{"formula": "Ag2Au4In", "sg": "Cm", "xc": "HISS", "V/N [Å³/atom]": 18.0}
{"formula": "AlIn2As3", "sg": "Cmc21", "xc": "DFT (r2SCAN)", "V/N [Å³/atom]": 26.4}
{"formula": "Cs3HF2", "sg": "P-3m1", "xc": "DFT-PBEsol", "V/N [Å³/atom]": 27.6}
{"formula": "2H-tungsten(IV) selenide", "case": "+1.5% isotropic strain within the (0001) plane", "xc": "r2SCAN+D3(BJ)", "V/N [Å³/atom]": 21.0, "observed": "unstrained WSe2 (P63/mmc): volume 20.26 Å³/atom (diffraction)"}
{"formula": "IrAgK2Cl6", "sg": "P-3m1", "case": "+0.5% [1-100] uniaxial strain", "xc": "DFT (LDA)", "V/N [Å³/atom]": 24.9}
{"formula": "Li4Cs2Br5Cl", "sg": "I-42m", "xc": "hybrid DFT (HSE06)", "V/N [Å³/atom]": 29.5}
{"formula": "Ru4CrV3", "sg": "Im-3m", "xc": "PET-OMat-S (machine-learned potential)", "V/N [Å³/atom]": 13.5}
{"formula": "Al4GaP3Se3", "sg": "Pmm2", "xc": "SCAN+rVV10", "V/N [Å³/atom]": 22.2}
{"formula": "ordered Cd0.5Zn0.5SnAs2", "sg": "I-4", "case": "at 3 gigapascals", "xc": "MACE-MPA-0 (machine-learned potential)", "V/N [Å³/atom]": 26.5}
{"formula": "SnHgCu2S3Te", "sg": "Cm", "xc": "r2SCAN+SOC", "V/N [Å³/atom]": 23.3}
{"formula": "NiCoLa2O6", "sg": "R-3", "xc": "MACE-MPA-0 (machine-learned potential)", "V/N [Å³/atom]": 11.9}
{"formula": "Al (aluminium)", "sg": "Cmcm", "xc": "DFT-PBEsol", "V/N [Å³/atom]": 17.3, "observed": "Al (Fm-3m): volume 16.41 Å³/atom (diffraction)"}
{"formula": "L21 SnCo2Mn", "case": "-1.5% isotropic strain within the (001) plane", "xc": "PET-OMat-S (machine-learned potential)", "V/N [Å³/atom]": 13.2, "observed": "unstrained SnCo2Mn (Fm-3m): volume 13.57 Å³/atom (diffraction)"}
{"formula": "Ti2Ge", "sg": "P-62m", "xc": "vdW-DF2", "V/N [Å³/atom]": 17.3}
{"formula": "Au2KP2", "sg": "I4/mmm", "xc": "BEEF-vdW", "V/N [Å³/atom]": 21.0}
{"formula": "Xe (xenon)", "sg": "P63/mmc", "case": "at 3 gigapascals", "xc": "rVV10", "V/N [Å³/atom]": 43.0}
{"formula": "LaCuOSe", "sg": "P4/nmm", "xc": "DFT (r2SCAN)", "V/N [Å³/atom]": 18.1, "observed": "volume 18.19 Å³/atom (diffraction)"}
{"formula": "Sc6Al2CN", "sg": "Fm-3m", "case": "-1.2% uniaxial strain along [111]", "xc": "MS1", "V/N [Å³/atom]": 17.8}
{"formula": "Al3C", "sg": "R-3m", "xc": "BEEF-vdW", "V/N [Å³/atom]": 13.5}
{"formula": "Ca3ZnAl3Cd2", "sg": "P-62m", "xc": "SevenNet-0 (machine-learned potential)", "remark": "doubtful: it relaxed to a cell whose proportions differ from the given one's by over 8%", "V/N [Å³/atom]": 23.2}
{"formula": "V4AlZn5", "sg": "P1", "xc": "DFT (r2SCAN)", "V/N [Å³/atom]": 13.7}
{"formula": "MnBaAs", "sg": "P4/nmm", "xc": "HSEsol", "remark": "doubtful: it relaxed to a cell whose proportions differ from the given one's by over 8%", "V/N [Å³/atom]": 29.8}
{"formula": "CaC2-type barium dioxide", "xc": "AM05", "V/N [Å³/atom]": 16.6, "observed": "volume 16.52 Å³/atom (diffraction)"}
{"formula": "Zr2TiWS8", "sg": "C2/m", "xc": "DFT (r2SCAN)", "V/N [Å³/atom]": 21.2}
{"formula": "ordered Sn0.5Ge0.25Si0.25", "sg": "C2", "xc": "MS0", "V/N [Å³/atom]": 27.5}
{"formula": "MgCdZn2S4", "sg": "P-42m", "case": "+2% biaxial strain in the (001) plane", "xc": "DFT-PBEsol", "V/N [Å³/atom]": 21.6}
{"formula": "Ga3Ag", "sg": "P4/mmm", "xc": "DFT-PBEsol", "V/N [Å³/atom]": 17.3}
{"formula": "Al2GaB2N5", "sg": "Imm2", "case": "at 8 gigapascals", "xc": "DFT (r2SCAN)", "V/N [Å³/atom]": 8.4}
{"formula": "TaAs (tantalum monoarsenide)", "sg": "I41md", "case": "at 4 gigapascals", "xc": "optB88-vdW", "V/N [Å³/atom]": 17.4}
{"formula": "PbCa3S4", "sg": "P4/mmm", "xc": "rev-vdW-DF2", "V/N [Å³/atom]": 23.9}
{"formula": "InPd3Mg4", "sg": "P4/mmm", "xc": "PET-OMAD-S (machine-learned potential)", "remark": "doubtful: it relaxed to a cell whose proportions differ from the given one's by over 8%", "V/N [Å³/atom]": 16.9}
{"formula": "Co2LaGeSi", "sg": "I4mm", "xc": "r2SCAN+rVV10", "V/N [Å³/atom]": 16.3}